Computed values

Within DFT-LDA, FeNiPt2(100) surface (I-4m2, #119) (film thickness 9.3 Å) is found to have a WF of 5.36 eV.

Within HSEsol, the (110) surface of La8Zn (I4/mmm) (22.6 Å film) is found to have a WF of 2.90 eV.

Within r2SCAN meta-GGA, AsC2Hf4In (P-6m2, #187) is found to have a density of electronic states g(E) within roughly 0.4 eV on either side of the Fermi level of 0.360 states/eV per atom.

CN5Nb4Ta2(100) surface (C2/m, #12) (film thickness 11.3 Å) was studied in HSE06 hybrid DFT, where its density of electronic states g(E) within roughly 0.2 eV on either side of the Fermi level equals 0.177 states/eV per atom.

The Fe_Mo defect in alpha-MoO3 (25% Fe-doped) was studied in r2SCAN meta-GGA, where its total spin moment per cell equals 2 μB and its largest atomic spin magnetic moment equals 1.432 μB.

Within BEEF-vdW, the neutral Te_S defect (site 6 of 6) in Hf3S6Te4Zr2 (P1, #1) (30-atom simulation cell) is found to have a density of electronic states g(E) within roughly 0.4 eV on either side of the Fermi level of 0.217 states/eV per atom.

Within r2SCAN+rVV10, the Te_Mg defect in LiNbO3-type MgO3Ti (R3c, #161) (1 of 8 replaced) is found to have a total spin moment per cell of 2 μB and a largest atomic spin magnetic moment of 0.349 μB.

Within HSE06 hybrid DFT, B3Cd5FO9 (Cm, #8) is found to have a calculated width of the largest electronic gap close to EF of 3.386 eV and a calculated energy gap between occupied and unoccupied states of 3.386 eV.

Within HSE06 hybrid DFT, the (010) surface of PdCo3SiGe3 (Cm) (5.4 Å film) is found to have a density of electronic states g(E) within roughly 0.2 eV on either side of the Fermi level of 0.251 states/eV per atom.

Cu4RuY5(101) surface (P4/mmm, #123) (film thickness 10.0 Å) was studied in HSE06 hybrid DFT (remark: doubtful: it includes the strain energy of another functional's geometry), where its surface energy equals 1.44 J/m2.

Within r2SCAN meta-GGA, the Pt_Cu defect in chalcopyrite AlCuS2 (I-42d, #122) (1 of 8 replaced) is found to have a total spin moment per cell of 0.998 μB and a largest atomic spin magnetic moment of 0.456 μB.

Within r2SCAN meta-GGA, NbW(010) surface (Amm2, #38) (film thickness 9.6 Å) is found to have a WF of 3.99 eV.

AuLaO (P4/nmm, #129) was studied in DFT (PBEsol), where its second-order elastic constant C44 equals 7.77 GPa and its Poisson's ratio (Hill) equals 0.387.

O3SiV(001) surface (C2/c, #15) (film thickness 5.0 Å) was studied in DFT (PBEsol) (remark: not the ground state), where its largest atomic spin magnetic moment equals 1.613 μB.

andalusite (Al2O5Si) was studied in DFT-LDA, where its calculated width of the largest electronic gap close to EF equals 4.912 eV and its calculated energy gap between occupied and unoccupied states equals 4.912 eV. As measured, it has a band gap of 9.2 eV (andalusite, 300 K, normal-incidence specular reflectance).

The Cd_Mg defect in LaMg4Zn8 (C2/m, #12) (1 of 8 replaced) was studied in r2SCAN meta-GGA, where its substitution energy E_sub equals 0.04 eV.

Within DFT (PBEsol), CCo2(110) surface (Pnnm, #58) (film thickness 9.1 Å) is found to have a net spin moment of 0.21 μB per atom.

The Cd_Hg defect (3-fold site) in BaHgSe2 (Pmc2_1, #26) (6.25% Cd-doped) was studied in optB88-vdW, where its calculated width of the largest electronic gap close to EF equals 0.947 eV and its calculated energy gap between occupied and unoccupied states equals 0.947 eV. In experiments on undoped BaHgSe2 (Pmc21), the band gap is 1.56 eV (optical diffuse reflectance spectroscopy).

Within HSE06 hybrid DFT, Br substituting for Se (site 1 of 2) in YCu2BiO2Se2 (P4mm) (1 in 8) is found to have a calculated width of the largest electronic gap close to EF of 1.196 eV and a calculated energy gap between occupied and unoccupied states of 0.000 eV.

An ultrathin sheet of CNbSe2Ta (P3m1, #156) (2 ML) was studied in r2SCAN+D3(BJ), where its energy of cleavage equals 0.55 J/m2.

Within vdW-DF-C09, the Br_P defect in P2SbSe3Y6 (P-1, #2) (1 of 6 replaced) is found to have a density of electronic states g(E) within roughly 0.4 eV on either side of the Fermi level of 0.364 states/eV per atom.

Within HSE06 hybrid DFT, the Te_In defect in CuAu-type CuInS2 (1 of 8 replaced) (remark: doubtful: it includes the strain energy of another functional's geometry) is found to have a substitution energy E_sub of 3.71 eV.

Within optB88-vdW, HfPtSe6Sn (R3, #146) is found to have a hole effective mass (harmonic mean over directions) of 0.494 m0.

Within DFT (PBEsol), the neutral V_Co defect (site 3 of 3) in Co4TiW (P-6m2, #187) (36-atom simulation cell) is found to have a mean radial shift ⟨Δr⟩ of the defect's first neighbours (negative if inward) of -0.121 Å and a largest displacement of a host atom of 0.192 Å.

Ga3HfNb2 (P2/m, #10) was studied in PBEsol+DMFT, where its calculated energy band gap equals 0.00 eV.

CdO6Sr2Te (C2/m, #12) was studied in DFT (PBEsol), where its cell volume per atom equals 13.7 Å^3/atom.

Within r2SCAN meta-GGA, AlCu2Zr5(100) surface (I4/mmm, #139) (film thickness 6.4 Å) is found to have an avg. NN distance rNN of 2.789 Å, a height difference between the highest and lowest nuclei in the film of 4.404 Å and a shortest interatomic distance d_min of 2.642 Å.

Within r2SCAN+SOC, Be2Ru(10-10) surface (P6_3/mmc, #194) (film thickness 3.7 Å) is found to have a density of electronic states g(E) within roughly 0.2 eV on either side of the Fermi level of 0.607 states/eV per atom.

Within MACE-MPA-0 (machine-learned potential), W3FeS4 (P-1) is found to have an arithmetic mean of the Voigt and Reuss shear moduli of 45.81 GPa, an aggregate Young's modulus Y (VRH) of 120.1 GPa, a highest Γ-point phonon frequency of the simulation cell of 372.5 cm^-1, a Poisson's ratio (Hill) of 0.311, a vL (polycrystal) of 4.261 km s⁻¹ and a speed of sound (shear waves, polycrystal) of 2.231 km s⁻¹.

The neutral V_O defect (site 3 of 3) in BaO3Sn2 (Pca2_1, #29) (24-atom cell, μi = μi(pure element)) was studied in MACE-MPA-0 (machine-learned potential), where its ΔEf equals 4.44 eV.

ordered Cd0.75Zn0.25Te (Pmc2_1, #26) was studied in DFT (PBEsol), where its hole effective mass (harmonic mean over directions) equals 0.183 m0, its arithmetic mean of the Voigt and Reuss shear moduli equals 15.53 GPa, its aggregate Young's modulus Y (VRH) equals 41.58 GPa, its Poisson's ratio (Hill) equals 0.339 and its vL (polycrystal) equals 3.304 km s⁻¹.

A (110)-oriented film of GeRu2Ti (around 8 angstroms thick, outermost germanium swapped out for lead) was studied in r2SCAN meta-GGA, where its density of electronic states g(E) within roughly 0.2 eV on either side of the Fermi level equals 0.566 states/eV per atom.